Computed values

With LDA, we obtain for cubic ordered BaZr0.5Ti0.5O3 (space group Fm-3m, #225) (+1% biaxial strain in the (001) plane) an electron effective mass of 0.56 m_0.

With GLLB-SC, we obtain for Cd2Zn2S3Se (space group P3m1) an electron effective mass of 0.16 m_0.

Calculations on tetragonal BiMgRb (space group P4/nmm, #129) (on the lattice of KMgBi) with revTPSS yield a hole conductivity effective mass (directional harmonic mean) of 0.402 m_0.

Calculations on Li6CdCl8 (space group Fm-3m) with PBE yield a lowest Γ-point phonon frequency excluding acoustic modes (imaginary reported as negative) of 76.04 cm^-1, an average high-frequency dielectric constant of 3.046, an isotropically averaged refractive index n(λ → ∞) of 1.745 and a birefringence (n_e − n_o) of 0.000.

Calculations on tetragonal ordered Ba0.5Ca0.5TiO3 (space group I-42m, #121) (+3.6% biaxial strain in the (100) plane) with r2SCAN yield a strain energy per atom of 34.40 meV per atom and a mean biaxial stress (tension positive) of 11.94 GPa.

With GW (G0W0@PBE), we obtain for CuPt-ordered GaP0.5As0.5 a calculated VBM–CBM gap of 1.6 eV. When GaP0.5As0.5 (alloy, F-43m) is measured, the band gap is 2.05 eV.

Calculations on rhombohedral PbNa4CTe (space group R3m, #160) with PBE yield an atomic volume of 33 Å³/atom.

With PET-OMat-S (machine-learned potential), we obtain for orthorhombic AgCuCo2Nb2 (space group Pmma, #51) an atomic volume of 14 Å³/atom.

Calculations on AuCuSn2 (space group Pnnm) with RPBE yield an E_f of -0.1 eV/atom.

Calculations on monoclinic ordered Ta0.5Nb0.5VN2 (space group Pm, #6) with PBE yield a min. V–1NN distance of 2.065 Å and a longest center-to-vertex distance in the V coordination polyhedron of 2.229 Å.

Calculations on ZrTiGe2Si2 (space group C2) with r2SCAN (remark: doubtful: it includes the strain energy of another functional's geometry) yield an E_f of -0.4 eV/atom.

With PBE+D3(BJ), we obtain for orthorhombic ordered W0.5Mo0.5Se2 (space group Pmma, #51) (+0.5% biaxial strain in the (001) plane) (remark: doubtful) an average high-frequency dielectric constant of 13.54 and an isotropically averaged refractive index n(λ → ∞) of 3.679.

With PBE, we obtain for InAlO3 (space group P63/mmc) a hole conductivity effective mass (directional harmonic mean) of 1.478 m_0.

Calculations on rhombohedral cobalt orthotellurate (Co3TeO6) (space group R-3, #148) with CHGNet 0.3.0 (machine-learned potential) (remark: doubtful: it relaxed to a cell whose proportions differ from the given one's by over 8%) yield an elastic constant C44 of 27.77 GPa, a Poisson's ratio (Voigt–Reuss–Hill average) of 0.389, a longitudinal sound speed in the polycrystalline material of 4.087 km s⁻¹, a polycrystalline transverse sound velocity of 1.743 km s⁻¹ and a Θ_D (elastic) of 259.2 K.

Calculations on vacancy-ordered double perovskite cesium hexabromostannate(IV) with HSEsol yield a calculated direct band gap of 2.438 eV.

With PBEsol+SOC, we obtain for LiAg2Al (space group Fm-3m) a calculated VBM–CBM gap of 0.0 eV.

With PBEsol, we obtain for rhombohedral CoRuMo2Ta4 (space group R-3m, #166) (+1% biaxial strain in the (0001) plane) a lattice strain perpendicular to the (0001) planes of -0.888 %.

With PBEsol, we obtain for tetragonal CuMgNa4 (space group I422, #97) an atomic volume of 28 Å³/atom.

With PBE, we obtain for wurtzite indium mononitride (space group P63mc, #186) a lowest Γ-point phonon frequency excluding acoustic modes (imaginary reported as negative) of 84.00 cm^-1.

With r2SCAN, we obtain for a sheet of Ta2Se3S a density of states N(E) averaged over approximately E_F ± 0.2 eV of 0.643 states/eV per atom.

With PBE, we obtain for galena (lead monosulfide) (-1% biaxial strain in the (001) plane) an atomic volume of 27 Å³/atom. In the lab, unstrained PbS (Fm-3m) shows a volume of 25.98 Å³/atom (200 K, diffraction).

Calculations on tetragonal MgLiRbF4 (space group P4/mmm, #123) (at 8 GPa) with PBEsol yield an a-axis lattice constant of 3.761 Å, a length of lattice vector c of 6.338 Å, a ρ of 3.570 g/cm^3, an avg. NN distance r_NN of 2.036 Å, a min. Li–1NN distance of 1.880 Å and a longest center-to-vertex distance in the Li coordination polyhedron of 1.880 Å.

With WC, we obtain for corundum-type V2O3 (space group R-3c) (spins alternating (10-10) planes) a net magnetic moment μ of 0.0 Bohr magnetons per atom.

With PBE, we obtain for monoclinic ordered Sn0.125Si0.875 (space group Pm, #6) an E_f of 0.1 eV/atom.

With PET-MAD-S 1.6 (machine-learned potential), we obtain for tetragonal yttrium oxide chloride (+1.12% shear strain between [001] and [100]) a strain energy per atom of 0.219 meV per atom and a shear stress τ of 0.368 GPa.

With MACE-MPA-0 (machine-learned potential), we obtain for monoclinic ordered PbS0.2Te0.8 (space group C2/m, #12) (remark: without LO-TO splitting) an ω_max(Γ) of 204 cm^-1.

Calculations on Pb2ZrSnO6 (space group Cm) with PBEsol yield a hole conductivity effective mass (directional harmonic mean) of 0.658 m_0.

Calculations on BaZnOS (space group Cmcm) (-3% uniaxial strain along [100]) with r2SCAN yield a longest center-to-vertex distance in the S coordination polyhedron of 2.299 Å and a ⟨ε_⊥⟩ of 0.901 %.

With PBEsol, we obtain for rhombohedral ordered Mg0.5Zn0.5Ga0.5Al1.5O4 (space group R3m, #160) an E_f of -2.7 eV/atom.

With PBE+D3(BJ), we obtain for trigonal ordered AlAs0.5Sb0.5 (space group P3m1, #156) (+2% uniaxial strain along [0001]) an atomic volume of 26 Å³/atom.

With PET-OMat-S (machine-learned potential), we obtain for monoclinic Ni2Co3Si10 (space group C2/m, #12) (remark: without LO-TO splitting) an ω_max(Γ) of 387 cm^-1.

Calculations on trigonal TiCdAg2O4 (space group P-3m1, #164) with PBEsol yield a ρ of 6.794 g/cm^3, an avg. NN distance r_NN of 2.031 Å, an a-axis lattice constant of 3.134 Å, a length of lattice vector c of 12.64 Å and a mean distance d_avg of the 6 nearest atoms from the Cd site of 2.222 Å.